Simulation summary

GGA-PBE run on KLaZr2O6 (space group P4/mmm) (remark: without LO-TO splitting) finished: maximum zone-center phonon frequency (no LO-TO splitting) = 733 1/cm
r²SCAN run on cubic Ni4N (remark: without LO-TO splitting) finished: maximum zone-center phonon frequency (no LO-TO splitting) = 577 1/cm
GGA-PBE run on GaB2AsSb2 (space group P3m1) (remark: without LO-TO splitting) finished: maximum zone-center phonon frequency (no LO-TO splitting) = 598 1/cm
MACE-MPA-0+D3(BJ) (machine-learned potential) run on ordered In0.5Al0.5Sb (space group P-4m2), at 2 GPa (remark: without LO-TO splitting) finished: maximum zone-center phonon frequency (no LO-TO splitting) = 311 1/cm
PET-MAD-S 1.6+D3(BJ) (machine-learned potential) run on CdPSe3, free-standing 2D crystal, in-plane strain: +4%, biaxial (remark: without LO-TO splitting) finished: maximum zone-center phonon frequency (no LO-TO splitting) = 462 1/cm
MACE-MPA-0 (machine-learned potential) run on Ge2Si (space group I-4m2) (remark: without LO-TO splitting) finished: maximum zone-center phonon frequency (no LO-TO splitting) = 335 1/cm
CHGNet 0.3.0+D3(BJ) (machine-learned potential) run on Sr2NCl (space group R-3m), +2% biaxial strain in the (0001) plane, other dimensions held (remark: without LO-TO splitting) finished: maximum zone-center phonon frequency (no LO-TO splitting) = 313 1/cm
rigid-ion Morse (force field) run on ordered Mg0.5Zn0.5O (space group R3m), biaxial ε∥ = -1.5%, (10-10) plane (remark: without LO-TO splitting) finished: maximum zone-center phonon frequency (no LO-TO splitting) = 658 1/cm
GGA-PBE run on wurtzite GaAs, at 2 GPa (remark: without LO-TO splitting) finished: maximum zone-center phonon frequency (no LO-TO splitting) = 268 1/cm; vs measured: GaAs (P63mc): highest zone-centre phonon = 267 cm⁻¹ (nanostructure, Raman scattering at room temperature)
rigid-ion Morse (force field) run on Ca2ZrTiO6 (space group P4/mmm) (remark: without LO-TO splitting) finished: maximum zone-center phonon frequency (no LO-TO splitting) = 1025 1/cm
PET-OMat-S (machine-learned potential) run on ordered Ta0.5Nb0.5N (space group P4/mmm) (remark: without LO-TO splitting) finished: maximum zone-center phonon frequency (no LO-TO splitting) = 432 1/cm
MACE-MPA-0+D3(BJ) (machine-learned potential) run on La2Si2O7 (space group Fd-3m), -0.8% uniaxial strain along [001] (remark: without LO-TO splitting) finished: maximum zone-center phonon frequency (no LO-TO splitting) = 688 1/cm
PBEsol+D3(BJ) run on AlB2-type MgB2 (remark: without LO-TO splitting) finished: maximum zone-center phonon frequency (no LO-TO splitting) = 707 1/cm
PET-MAD-S 1.6+D3(BJ) (machine-learned potential) run on ordered P2Se0.5S2.5 (space group Cm), at 0.5 GPa (remark: without LO-TO splitting) finished: maximum zone-center phonon frequency (no LO-TO splitting) = 458 1/cm
PBE+D3(BJ) run on SiS2 (space group P21/c), biaxial ε∥ = +0.5%, (100) plane (remark: without LO-TO splitting) finished: maximum zone-center phonon frequency (no LO-TO splitting) = 590 1/cm; vs measured: unstrained SiS2 (bulk chain structure of edge-sharing tetrahedra, Ibam): highest zone-centre phonon = 630 cm⁻¹ (Raman)
GGA-PBE run on Pd2Au intermetallic (space group Immm) (remark: without LO-TO splitting) finished: maximum zone-center phonon frequency (no LO-TO splitting) = 169 1/cm